First-principles data

Crystal & Space group & Case & Theory & Remark & Result & experimental value \\
\hline
cobalt dichloride & - & free-standing 2D crystal, -1.5% uniaxial strain along a shortest lattice vector & DFT-r2SCAN & without LO-TO splitting & top zone-centre optical mode 270 cm⁻¹ & - \\
ordered BiInSe$_{1.5}$Te$_{0.5}$S & - & free-standing 2D crystal & DFT-PBE & doubtful & ionization potential (IP) 5.99 eV & - \\
CoAg2Al & R-3m & - & DFT-PBE & - & volume 15.7 Å³ per atom & - \\
ordered PbS$_{0.5}$Se$_{0.5}$ & - & free-standing 2D crystal & DFT (LDA) & - & unit-cell edge length a 4.207 Å; b-axis length 8.410 Å; average nearest-neighbor distance 2.712 Å; out-of-plane distance between the outermost atoms 2.839 Å; shortest S–X distance (X in the first shell) 2.651 Å; longest S–X distance (X = first-shell neighbor) 2.930 Å & - \\
ordered Hf$_{0.5}$Ti$_{0.5}$O & R-3m & at 15 GPa & DFT-PBEsol & - & unit-cell edge length a 2.837 Å; c 16.99 Å; mass per unit volume 10.87 g/cc; average nearest-neighbor distance 2.134 Å; shortest Ti–X distance (X in the first shell) 2.101 Å; longest Ti–X distance (X = first-shell neighbor) 2.101 Å & - \\
Ge$_2$HfSnO$_6$ & P4/mmm & - & DFT-PBE & - & average electron effective mass 0.30 mₑ & - \\
Li$_2$La$_2$Ti$_3$O$_{10}$ & I4/mmm & at 8 GPa & DFT-PBEsol & - & volume 10.6 Å³ per atom & - \\
Fe$_2$Si$_3$ & P-4c2 & +2.25% biaxial strain in the (001) plane & DFT (LDA) & doubtful: the gap is so narrow that the bands may be crossed or inverted & calculated electronic band gap 0.13 eV & - \\
wurtzite indium(III) phosphide & P6$_3$mc & +1.6% uniaxial strain along [1-100], other dimensions held & Vashishta (force field) & - & softest optical mode frequency at q = 0 (negative if unstable) 78.66 cm⁻¹ & - \\
orthorhombic perovskite barium titanium oxide & - & at 9 GPa & MS2 & doubtful & volume 12.2 Å³ per atom & BaTiO3 (Amm2) at ambient pressure: volume = 12.87 Å³/atom (diffraction) \\
tetragonal lead titanium oxide & P4mm & +1.2% biaxial strain in the (100) plane & PET-MAD-S 1.6 (machine-learned potential) & - & volume 13.3 Å³ per atom & unstrained PbTiO3 (P4mm): volume = 12.63 Å³/atom (diffraction) \\
rock-salt AlP & Fm-3m & - & DFT-PBEsol & - & ΔH$_f$ -0.37 eV atom⁻¹ & AlP (cubic, F-43m): formation enthalpy = -164.4 kJ/mol (298 K) \\
ordered In$_{0.5}$Al$_{0.5}$Sn$_2$O & P-6m2 & - & vdW-DF2 & - & DOS at the Fermi level 0.426 states/eV per atom & - \\
zinc-blende gallium(III) nitride & F-43m & - & DFT-PBE & - & static ε$_r$ 11.0 & static permittivity = 9.4 (zincblende, 300 K) \\
WMoAl10 & P312 & at 4 GPa & EAM (force field) & - & volume 16.1 Å³ per atom & - \\
lutetium pyrosilicate & Fd-3m & +1% uniaxial strain along [110] & DFT-PBEsol & doubtful & average electron effective mass 1.17 mₑ & - \\